First-principles data

1. Hf<sub>2</sub>CN (Pmmn), -2.4% biaxial strain in the (100) plane: optB88-vdW volume 11.7 Å³ per atom
2. AlN (F-43m): r²SCAN volume 10.4 Å³ per atom [measured: AlN (P63mc): volume 10.43 Å³/atom (diffraction)]
3. Cs<sub>4</sub>Au<sub>6</sub>S<sub>5</sub> (P31m), -1.5% uniaxial strain along [11-20]: GGA-PBEsol volume 32.0 Å³ per atom [measured: unstrained Cs4Au6S5 (P31m): volume 32.04 Å³/atom (diffraction)]
4. Al2InGaO6 (R3), at 2 GPa: LAK volume 9.9 Å³ per atom
5. tetragonal Ru<sub>2</sub>Ge<sub>3</sub>: GGA-PBEsol volume 15.0 Å³ per atom [measured: volume 14.76 Å³/atom (diffraction)]
6. NbMoSe<sub>3</sub>S (P3m1), -1.5% biaxial strain in the (0001) plane: GFN1-xTB (tight binding) volume 17.7 Å³ per atom
7. GaBNP (P-6m2): r2SCAN+D3(BJ) volume 16.5 Å³ per atom
8. PbHg<sub>4</sub>SeTe<sub>4</sub> (R3m): GGA-PBEsol volume 35.5 Å³ per atom
9. CoPdNi<sub>2</sub>Ge<sub>4</sub> (Pm), -3.6% biaxial strain in the (001) plane: GGA-PBEsol volume 13.3 Å³ per atom
10. chalcopyrite CuGaSe2 (I-42d), +1.6% biaxial strain in the (001) plane: PET-OMAD-S (machine-learned potential) volume 21.7 Å³ per atom [measured: unstrained CuGaSe2 (I-42d): volume 21.76 Å³/atom (293 K, diffraction)]
11. LaPd2Ge2 (I4/mmm), +1% uniaxial strain along [100]: SevenNet-0 (machine-learned potential) volume 19.9 Å³ per atom
12. TiC2O6 (C2): GGA-PBEsol volume 9.8 Å³ per atom
13. TiO<sub>2</sub>-II, +1.5% biaxial strain in the (010) plane: GGA-PBE volume 10.7 Å³ per atom [measured: unstrained TiO2 (P42/mnm): volume 10.39 Å³/atom (300 K, diffraction)]
14. AlInN<sub>2</sub> (R3m), +1% biaxial strain in the (0001) plane: PET-OMAD-S (machine-learned potential) volume 13.1 Å³ per atom
15. Pb4SnTe5 (R-3m): GGA-PBEsol volume 33.0 Å³ per atom
16. ZrNbMn (Imma), +1.6% uniaxial strain along [001]: GGA-PBE volume 17.3 Å³ per atom
17. YF<sub>3</sub> (Pm-3m): PET-OMat-S (machine-learned potential) volume 20.9 Å³ per atom [measured: YF3 (Pnma): volume 11.96 Å³/atom (diffraction)]
18. NaPbI<sub>3</sub> (Pm-3m): BLYP volume 55.0 Å³ per atom
19. Sn<sub>2</sub>BiTaO<sub>6</sub> (Pmm2): r2SCAN+rVV10 volume 16.1 Å³ per atom
20. Ga5InN6 (P3m1): r2SCAN+rVV10 volume 12.0 Å³ per atom
21. W<sub>4</sub>S<sub>3</sub>Se<sub>5</sub> (P3m1), +3% biaxial strain in the (0001) plane: GFN1-xTB (tight binding) volume 19.0 Å³ per atom
22. Cs<sub>2</sub>Pt<sub>3</sub>S<sub>2</sub>Se<sub>2</sub> (Fmm2), -2% biaxial strain in the (001) plane: GGA-PBE volume 30.0 Å³ per atom
23. Pd<sub>2</sub>CoNiO<sub>4</sub> (P2/m), -1.5% uniaxial strain along [001]: PET-OMat-S (machine-learned potential) volume 10.9 Å³ per atom
24. Hf<sub>3</sub>Zr<sub>2</sub>N<sub>5</sub> (R-3m), at 4 GPa: GGA-PBEsol volume 11.4 Å³ per atom
25. SnSi<sub>4</sub>Ge<sub>5</sub> (I-4m2), -3.6% biaxial strain in the (001) plane: GFN1-xTB (tight binding) volume 23.1 Å³ per atom
26. Cd2TeSe (P-4m2), -3% biaxial strain in the (001) plane: GGA-PBE volume 31.9 Å³ per atom
27. AgCu<sub>2</sub>Ge (Pm): r²SCAN volume 14.2 Å³ per atom
28. 2H Cu<sub>3</sub>Al martensite, -2% biaxial strain in the (001) plane: GGA-PBEsol volume 11.7 Å³ per atom
29. Cs<sub>4</sub>BaBr<sub>6</sub> (R-3c), +2.4% uniaxial strain along [11-20]: GGA-PBEsol volume 41.5 Å³ per atom
30. Pb<sub>2</sub>TiZrO<sub>6</sub> (P4/mmm): DFT-LDA volume 12.9 Å³ per atom
31. D022 VPt<sub>3</sub>, -1% uniaxial strain along [110]: PET-OMat-S (machine-learned potential) volume 14.9 Å³ per atom [measured: unstrained VPt3 (I4/mmm): volume 14.36 Å³/atom (diffraction)]
32. Ni<sub>2</sub>AlFe (P4/mmm): PET-OMat-S (machine-learned potential) volume 11.7 Å³ per atom